Computed values

PBE0@PBE run on B20 RuSi finished: computed smallest direct gap = 1.284 eV [experiment: band gap = 0.31 eV (activated resistivity)]
HSE06@PBE run on Be2Zn2STe3 (space group Cm), +1% biaxial strain in the (001) plane finished: computed smallest direct gap = 2.138 eV
GW (G0W0 from PBE) run on LiBS2 (space group R3m), at 8 GPa finished: computed smallest direct gap = 2.680 eV
LDA (VWN) run on trigonal Se (space group P3221) finished: computed smallest direct gap = 0.424 eV [experiment: smallest direct gap = 1.95 eV (at an unstated temperature)]